Crystal; Symmetry; System; measured; Theory; Remark; Result
platinum boride PtB; Pnma; on the lattice of NiB; -; HISS; -; calculated VBM–CBM gap 0.00 eV
Ag-Cu-Al compound Ag2Cu3Al3; R32; on the lattice of Ag2Zn3Al3; -; r2SCAN+SOC; -; average DOS within approximately ±0.2 eV of the Fermi level 0.307 states/eV per atom
Fe2Mn4Si3Ge3; Imm2; -; -; HSE06 hybrid DFT; doubtful; E_form 0.11 eV per atom
LiMgPdSn-type CoFeVSi; -; -; -; RPA@PBEsol; doubtful: it includes the strain energy of another functional's geometry; E_form -0.38 eV per atom
InPO4; F-43m; -; InPO4 (Cmcm): volume = 11.75 Å³/atom (diffraction); rSCAN; -; atomic volume 22.2 Å³/atom
G-phase Al12Mn; -; -; -; r2SCAN meta-GGA; -; frequency of the lowest Γ-point optical mode (negative values denote imaginary frequencies) 172.7 cm-1
Mg2ZnO3; Cmcm; -; -; HSE06+BSE; -; refractive index at 589 nm including excitonic effects 1.881
hafnium titanium niobium nitride HfTiNbN3; I4mm; at 4.5 GPa; -; DFT-LDA; -; average DOS within approximately ±0.2 eV of the Fermi level 0.335 states/eV per atom